First-principles data

DFT-PBE gives Zn3In2 [R-3m] a mean density of states in a window of roughly ±0.2 eV centred on EF of 0.312 states/eV per atom, a direction-averaged Drude plasma frequency of 7.642 eV, a basal-plane Drude plasma energy ħω_p of 7.892 eV, a ħω_p,c of 7.116 eV, a ρ0λ averaged over transport directions of 10.63 10⁻¹⁶ Ω m² and a ρ0λ within the basal plane of 10.34 10⁻¹⁶ Ω m². PBE+D3(BJ) predicts that In2SbBi [P4mm] has a mean density of states in a window of roughly ±0.2 eV centred on EF of 0.264 states/eV per atom and an average Fermi velocity of 6.533 10⁵ m/s. DFT (r2SCAN) gives TiCrN2 [P-6m2] (at 4 GPa) (remark: doubtful) a mean density of states in a window of roughly ±0.2 eV centred on EF of 0.289 states/eV per atom. DFT-PBE predicts that TiVO₄ [I4̄m2, no. 119] (+0.75% biaxial strain parallel to (110)) has a mean density of states in a window of roughly ±0.2 eV centred on EF of 0.508 states/eV per atom, a spin polarization P close to the Fermi level of 95.03 % and a highest spin moment of any atom of 0.962 Bohr magnetons. DFT-PBEsol gives TaNbCN [P3m1] (-0.75% uniaxial strain along [0001]) a mean density of states in a window of roughly ±0.2 eV centred on EF of 0.617 states/eV per atom, an average Fermi velocity of 3.741 10⁵ m/s, an energy difference ΔE with respect to the unstrained lattice of 0.695 meV atom⁻¹ and a σ_uniaxial (tensile > 0) of -1.617 GPa. DFT-PBEsol gives Sr₃Fe₂O₅ [Immm, no. 71] (+0.5% biaxial strain parallel to (001)) a mean density of states in a window of roughly ±0.2 eV centred on EF of 0.502 states/eV per atom, a spin polarization P close to the Fermi level of -70.69 %, a highest spin moment of any atom of 2.127 Bohr magnetons and a mean in-plane normal stress in the tension-positive convention of 1.147 GPa. When unstrained Sr3Fe2O5 (Immm) is measured, the ordered moment is 2.76 μB (for Fe, 1.4 K, neutron powder diffraction). DFT (r2SCAN) gives CuRhAl [Pmmm, no. 47] a mean density of states in a window of roughly ±0.2 eV centred on EF of 0.363 states/eV per atom and an average Fermi velocity of 7.384 10⁵ m/s. DFT (r2SCAN) gives Hf₃Ge₂ [P4/mbm, no. 127] (uniaxial ε_[110] = +3.6%, ε⊥ = 0) a mean density of states in a window of roughly ±0.2 eV centred on EF of 0.608 states/eV per atom, an energy difference ΔE with respect to the unstrained lattice of 17.85 meV atom⁻¹ and a σ_uniaxial (tensile > 0) of 8.022 GPa. DFT-PBE gives FeCr₂S₂Se₂ [C2/m, no. 12] (-1.6% biaxial strain parallel to (001)) a mean density of states in a window of roughly ±0.2 eV centred on EF of 0.574 states/eV per atom, a spin polarization P close to the Fermi level of 75.92 %, a highest spin moment of any atom of 2.913 Bohr magnetons, an energy difference ΔE with respect to the unstrained lattice of 4.063 meV atom⁻¹ and a mean in-plane normal stress in the tension-positive convention of -1.982 GPa. MS2 gives an ultrathin sheet of TaS₂ (ε_biax = +1% in plane) a mean density of states in a window of roughly ±0.2 eV centred on EF of 0.513 states/eV per atom, an energy difference ΔE with respect to the unstrained lattice of 2.315 meV atom⁻¹ and a mean in-plane 2D stress (positive = tensile) of 1.200 N/m. GFN1-xTB (tight binding) predicts that CSi7 [R3] has a mean density of states in a window of roughly ±0.2 eV centred on EF of 0.141 states/eV per atom. DFT-PBEsol predicts that CrCo2NiB4 [Pm] has a mean density of states in a window of roughly ±0.2 eV centred on EF of 0.553 states/eV per atom. PW91 gives Sc₂ZnAl [P4/mmm, no. 123] a mean density of states in a window of roughly ±0.2 eV centred on EF of 0.636 states/eV per atom and an average Fermi velocity of 3.183 10⁵ m/s. DFT (r2SCAN) gives body-centered cubic Ta a mean density of states in a window of roughly ±0.2 eV centred on EF of 1.266 states/eV per atom and an average Fermi velocity of 6.121 10⁵ m/s. WC predicts that VCrB₇C [Pm, no. 6] (+2.25% biaxial strain in (001), no Poisson relaxation) has a mean density of states in a window of roughly ±0.2 eV centred on EF of 0.152 states/eV per atom, an energy difference ΔE with respect to the unstrained lattice of 14.96 meV atom⁻¹ and a mean in-plane normal stress in the tension-positive convention of 13.33 GPa. DFT-PBEsol gives Fe₃NiO₄ [Pmmm, no. 47] (+2% biaxial strain parallel to (001)) (remark: doubtful) a mean density of states in a window of roughly ±0.2 eV centred on EF of 0.989 states/eV per atom, a spin polarization P close to the Fermi level of -44.74 % and an energy difference ΔE with respect to the unstrained lattice of 21.62 meV atom⁻¹.